First-principles data

| crystal | space group | system | measured | method | remark | result |
|---|---|---|---|---|---|---|
| AuPb2Ge2 | Aea2, No. 41 | - | - | RPBE | - | density of states within about 0.2 eV of the Fermi energy 0.446 states/eV per atom |
| CuGaBr4 | - | freestanding sheet | - | optB88-vdW | - | calculated energy band gap 0.37 eV |
| BaCaSn2O6 | Fm-3m | - | - | PBEsol | - | ν_VRH 0.248; longitudinal wave speed cL in a polycrystal 6.714 km s⁻¹; transverse sound velocity vt of the polycrystalline aggregate 3.886 km s⁻¹; elastic Debye temperature θD 538.0 K |
| Li2O | Fm-3m | at 1.5 GPa | - | GW (G0W0 from PBEsol) | - | calculated minimum direct energy gap 8.088 eV |
| Mo3Pd | Pm-3m, No. 221 | in the unit cell of Mo3Ni | - | EAM (force field) | without LO-TO splitting | highest phonon wavenumber at q = 0 (without LO–TO splitting) 216 cm⁻¹ |
| w-boron nitride | - | uniaxial [0001] strain of +3% | unstrained BN (phase not stated): electronic permittivity 4.5 | LDA | - | lowest Γ-point phonon frequency excluding acoustic modes (imaginary reported as negative) 471.7 cm⁻¹; mean high-frequency relative permittivity 4.630 |
| fcc nickel | - | - | volume 10.94 Å³/atom (diffraction) | optB86b-vdW | - | average volume per atom 10.6 A^3/atom |
| double perovskite Ba2ZnMoO6 | - | under biaxial strain of -0.75% in the (001) plane | - | PBEsol | - | average volume per atom 13.0 A^3/atom |
| FePt2Au | P4/mmm | - | - | PBE | not the ground state | magnetic moment 1.01 Bohr magnetons per atom |
| molybdenum disulphide | - | freestanding sheet, uniaxially strained in-plane by +0.5%, normal to a shortest lattice vector | - | SevenNet-l3i5 (machine-learned potential) | - | lowest Γ-point phonon frequency excluding acoustic modes (imaginary reported as negative) 244.9 cm⁻¹ |
| Fe3PtNi | P4mm | - | - | PBEsol | - | calculated energy band gap 0.00 eV |
| NiSi | Pmmn | - | - | r2SCAN | - | density of states within about 0.2 eV of the Fermi energy 0.262 states/eV per atom; mean magnitude of the group velocity on the Fermi surface 6.292 10⁵ m/s |
| zirconium nitride | P63/mmc, No. 194 | +2.25% biaxial strain parallel to (10-10), zero out-of-plane strain | - | revPBE | - | density of states within about 0.2 eV of the Fermi energy 0.302 states/eV per atom |
| L12 yttrium trialuminide | Pm-3m, No. 221 | - | YAl3 (P63/mmc): formation enthalpy -185.6 kJ/mol (Calvet calorimetry) | rSCAN | doubtful: it includes the strain energy of another functional's geometry | formation enthalpy -0.47 eV/atom |
| Si2GeO6 | C2, No. 5 | under biaxial strain of +2.4% in the (001) plane | - | r2SCAN | doubtful | orientationally averaged effective hole mass (harmonic average) 3.187 m₀ |
| Ga2AlBN4 | P3m1, No. 156 | - | - | r2SCAN+rVV10 | - | orientationally averaged effective hole mass (harmonic average) 0.815 m₀ |
| ScCrH2 | Pmmm, No. 47 | uniaxial [001] strain of +1% | - | PBEsol | - | maximum first-shell H–neighbour separation r_max 1.983 angstrom; mean transverse normal strain -0.314 % |
| W4Se5Te3 | Cm | +2.4% biaxial strain in the (100) plane | - | rev-vdW-DF2 | - | orientationally averaged effective hole mass (harmonic average) 0.792 m₀ |
| Hf3SiO8 | P-43m, No. 215 | - | - | PBE | - | volumetric mass density 9.080 g/cm³; average nearest-neighbor distance 1.908 angstrom; cell parameter a 5.020 angstrom; ⟨dNN⟩ (Si site, 4-fold coordination) 1.689 angstrom |
| marcasite-type ruthenium diantimonide | - | under biaxial strain of +1.5% in the (100) plane | unstrained RuSb2 (marcasite, Pnnm): band gap 0.29 eV (single crystal, electrical resistivity) | r2SCAN | - | calculated energy band gap 0.20 eV |
| Sc3AlN4 | P4/mmm | - | - | PBE0 | - | calculated minimum direct energy gap 1.839 eV |
| Nb2AsP | P-6m2 | - | - | PBEsol | without LO-TO splitting | highest phonon wavenumber at q = 0 (without LO–TO splitting) 370 cm⁻¹ |
| TiVGa5 | Pmc21, No. 26 | under biaxial strain of -1% in the (010) plane | - | PBE | - | calculated energy band gap 0.00 eV |
| LiNbS3 | R3c | +1% biaxial strain in the (0001) plane | - | PBE | - | orientationally averaged effective hole mass (harmonic average) 0.828 m₀; E_strain 0.863 meV/atom; avg. in-plane stress (+ = tension) 0.871 GPa |